Calculated properties

[DFT-HSE06] AsIn2P (Pna21): computed minimum direct energy gap = 0.92 eV, ρ = 5.15 g/cm³, decomposition energy (negative if stable) = 9 meV per atom
[DFT-HSE06] CdO3Zn2 (Cc): computed minimum direct energy gap = 1.72 eV
[DFT-HSE06] CuVF4 (P21/c): computed minimum direct energy gap = 0.23 eV
[DFT-HSE06] As2Br2Cd3Hg (P2/m): computed minimum direct energy gap = 1.62 eV
[DFT-HSE06] Ge2As3P (Pmm2): computed minimum direct energy gap = 1.74 eV, ρ = 4.32 g/cm³
[r2SCAN+rVV10] TmOI (P4/nmm) (remark: 4f levels left out): computed minimum direct energy gap = 4.07 eV
[DFT-HSE06] LiZn2GaO4 (I-42m): computed minimum direct energy gap = 3.60 eV, computed band gap with SOC = 3.60 eV
[r2SCAN+U] Cs4FeO6Ru (Amm2): computed minimum direct energy gap = 0.58 eV, computed band gap with SOC = 0.58 eV
[DFT-HSE06] Al4C4Hf (P-3m1): computed minimum direct energy gap = 1.34 eV
[DFT-r2SCAN] YAgSe2 (P3m1): computed minimum direct energy gap = 2.20 eV
[DFT-HSE06] ScSbO3 (R-3): computed minimum direct energy gap = 5.20 eV, ρ = 3.77 g/cm³, decomposition energy (negative if stable) = 22 meV per atom
[DFT-r2SCAN] YGaAs2 (Pna21): computed minimum direct energy gap = 0.21 eV
[DFT-HSE06] Tl2GeCl6 (Fm-3m): computed minimum direct energy gap = 3.14 eV, computed band gap with SOC = 2.72 eV
[DFT-HSE06] Cd4Se3S (Pmn21): computed minimum direct energy gap = 1.68 eV
[DFT-HSE06] Y2SnS5 (Imm2): computed minimum direct energy gap = 2.46 eV
[DFT-HSE06] CaO4SiTl2 (C2221): computed minimum direct energy gap = 3.71 eV, computed band gap with SOC = 3.32 eV
[DFT-HSE06] Al4GaN5 (R3m): computed minimum direct energy gap = 4.66 eV, computed band gap with SOC = 4.65 eV
[DFT-HSE06] Bi2F2O4Zr (I4/mmm): computed minimum direct energy gap = 4.51 eV, ρ = 8.54 g/cm³, decomposition energy (negative if stable) = 36 meV per atom
[DFT-HSE06] GeMgN2 (Pca21): computed minimum direct energy gap = 4.13 eV, computed band gap with SOC = 4.13 eV [experiment: GeMgN2 (Pna21): band gap = 4.28 eV (film, optical transmittance)]
[DFT-r2SCAN] AgBeCdInTe4 (I-4): computed minimum direct energy gap = 0.82 eV
[DFT-HSE06] K3Mg2NaO8Si2 (Pca21): computed minimum direct energy gap = 5.96 eV
[DFT-HSE06] CsMoBr4 (R3m): computed minimum direct energy gap = 2.88 eV
[r2SCAN+rVV10] As4Hg3O8 (P21/c): computed minimum direct energy gap = 2.62 eV
[DFT-HSE06] TlHg3Cd3SnAs3Se12 (R3): computed minimum direct energy gap = 2.56 eV
[DFT-HSE06] ErLi5O4 (P2/c) (remark: 4f levels left out): computed minimum direct energy gap = 6.92 eV
[DFT-HSE06] K3O3Tm (C2/m) (remark: 4f levels left out): computed minimum direct energy gap = 3.65 eV
[DFT-HSE06] Cs3K3Pd2PtC6 (Cm): computed minimum direct energy gap = 2.24 eV, computed band gap with SOC = 2.06 eV
[r2SCAN+U] Cu2Nb4O11 (Cc): computed minimum direct energy gap = 1.80 eV
[DFT-HSE06] ZnTeO4 (P2/c): computed minimum direct energy gap = 3.03 eV
[DFT-HSE06] Cd2HgS2Se (P3m1): computed minimum direct energy gap = 0.92 eV
[DFT-HSE06] ThSn2O6 (C2/m): computed minimum direct energy gap = 4.65 eV, ρ = 7.26 g/cm³, decomposition energy (negative if stable) = 68 meV per atom
[DFT-HSE06] IrPt3S8 (P2/m): computed minimum direct energy gap = 1.04 eV